Simulation summary

Mo2SSe2Te in P3m1, no. 156, at 2 GPa
functional: PBE0
computed minimum direct band gap: 2.034 eV

PbNb2O6 in R3, no. 146, ε_biax = -0.5% in the (0001) plane
functional: DFT-PBE
remark: doubtful
electron effective mass m*: 5.30 mₑ

RuPtPdNi in Pmmm
functional: PET-OMat-S (machine-learned potential)
remark: without LO-TO splitting
highest phonon wavenumber at q = 0 (without LO–TO splitting): 216 1/cm

GePH6F, two-dimensional (2D) nanosheet
functional: TPSS
remark: doubtful
E_vac − E_VBM: 7.10 eV

NiCu3Al4 in P4/mmm, no. 123, ε_biax = +1.5% in the (110) plane
functional: DFT-PBEsol
atomic volume: 12.8 Å³/atom

cubic perovskite LaAlO3, ε_biax = +1% in the (111) plane
functional: DFT-PBE
unit-cell edge length a: 3.839 Å
calculated density: 6.278 g/cm^3
mean NN distance: 2.076 Å
minimum first-shell distance around La: 2.701 Å
longest center-to-vertex distance in the La coordination polyhedron: 2.728 Å
perpendicular strain ε⊥ along the (111) normal: -0.468 %
lab value: unstrained LaAlO3 (E2_1 (perovskite type), Pm-3m): a = 3.79 Å; unstrained LaAlO3 (pseudocubic perovskite, R-3c): density = 6.51 g/cm³ (single crystal, 298 K)

CO2 in P6222, no. 180, at 3 GPa
functional: GW (G0W0 from PBE)
computed minimum direct band gap: 9.459 eV

B2PSb in R3m, no. 160
functional: PBE0@PBE
computed minimum direct band gap: 2.892 eV

Fe2CoNi5 in P4/mmm
functional: DFT-PBEsol
mean density of states in a window of roughly ±0.2 eV centred on EF: 0.623 states/eV per atom
near-EF spin polarization: -53.24 %
maximum site-projected spin moment: 2.798 μB

Al2PSb in P-4m2, no. 115, +1.2% uniaxial deformation along [100]
functional: GW (G0W0 from PBE)
computed band gap Eg: 1.17 eV

Mn2FePd3 in Cmmm, no. 65
functional: DFT-PBE
mean density of states in a window of roughly ±0.2 eV centred on EF: 0.967 states/eV per atom
near-EF spin polarization: -8.73 %
maximum site-projected spin moment: 3.441 μB

CdZnSnO4 in Pmma, -1.5% uniaxial strain along [001]
functional: DFT-PBEsol
longest center-to-vertex distance in the Sn coordination polyhedron: 2.152 Å
mean strain normal to the load axis: 0.548 %

rock salt SnSe in Fm-3m, no. 225
functional: MS2
remark: without LO-TO splitting
highest phonon wavenumber at q = 0 (without LO–TO splitting): 69 1/cm

Cs4SeS4 in P-43m, +4.5% biaxial strain in the (111) plane
functional: DFT-PBEsol
computed minimum direct band gap: 1.548 eV

Mg2GePBr3 in P4/mmm, no. 123, fixed Mg2SnPBr3 cell
functional: LAK
remark: doubtful
mean density of states in a window of roughly ±0.2 eV centred on EF: 0.081 states/eV per atom

Ni8As6BiSb in Fmm2, no. 42, -3% uniaxial deformation along [001]
functional: DFT (LDA)
computed band gap Eg: 0.00 eV

GeSnC in P3m1
functional: DFT (LDA)
mean density of states in a window of roughly ±0.2 eV centred on EF: 0.337 states/eV per atom

TaW2Mo2C5 in P3m1, no. 156, ordering with P3m1 symmetry, 7% of pairs unlike
functional: DFT-PBE
mean density of states in a window of roughly ±0.4 eV centred on EF: 0.302 states/eV per atom

LaScO3 in P3m1, on the lattice of LaYO3
functional: DFT-PBE
lowest zone-center optical phonon frequency (negative if imaginary): 111.0 1/cm
direction-averaged optical dielectric constant: 4.831
mean long-wavelength refractive index: 2.198
optical birefringence (extraordinary minus ordinary): -0.041
lab value: LaScO3 (Pnma): refractive index = 2.11 (film, ellipsometry at 400 nm)

GeSi2O6 in C222, +3% biaxial strain in the (001) plane, other dimensions held
functional: HSE06@PBE
computed minimum direct band gap: 6.262 eV

InGa5N6 in R3, +0.8% biaxial strain in the (11-20) plane
functional: HSE06@PBE
computed minimum direct band gap: 2.204 eV

K2LuCuI6 in Fm-3m, no. 225
functional: DFT-PBEsol
unit-cell edge length a: 11.45 Å
calculated density: 4.776 g/cm^3
mean NN distance: 3.059 Å

Zn4S3Se in P3m1
functional: PBE+D3(BJ)
computed minimum direct band gap: 1.847 eV

A15 V3Ge in Pm-3n, no. 223, ε_biax = -1.5% in the (001) plane
functional: PET-OMat-S (machine-learned potential)
atomic volume: 13.3 Å³/atom
lab value: unstrained V3Ge (Pm-3n): volume = 13.48 Å³/atom (diffraction)

ScCu2GaO4 in P-3m1, no. 164, +3% biaxial strain in (0001), no Poisson relaxation
functional: MACE-MPA-0 (machine-learned potential)
remark: without LO-TO splitting
highest phonon wavenumber at q = 0 (without LO–TO splitting): 645 1/cm

ScGaN2 in P3m1
functional: MS2
atomic volume: 13.1 Å³/atom

RbBiO3 in Pm-3m, no. 221, -2.4% [110] uniaxial strain, lateral dimensions fixed
functional: DFT-PBE
computed band gap Eg: 0.00 eV

hexagonal diamond Si in P63/mmc, +0.8% uniaxial strain along [0001]
functional: GFN1-xTB (tight binding)
atomic volume: 22.1 Å³/atom
lab value: unstrained Si (Fd-3m): volume = 20.02 Å³/atom (300 K, diffraction)

GaBNSb in P-6m2, no. 187
functional: r²SCAN+D3(BJ)
mean density of states in a window of roughly ±0.2 eV centred on EF: 0.051 states/eV per atom

Cd5S4Te in R3m
functional: Stillinger-Weber (force field)
atomic volume: 26.5 Å³/atom

ZnPb in R-3m
functional: DFT-PBE
atomic volume: 25.0 Å³/atom

InAlN2 in Cm, no. 8
functional: revTPSS
computed minimum direct band gap: 1.119 eV
lab value: Al0.5In0.5N (alloy, wurtzite, P63mc): optical gap = 2.56 eV (film, sputtered on sapphire, degenerate n-type 10^20-10^21 cm-3, Burstein-Moss shifted)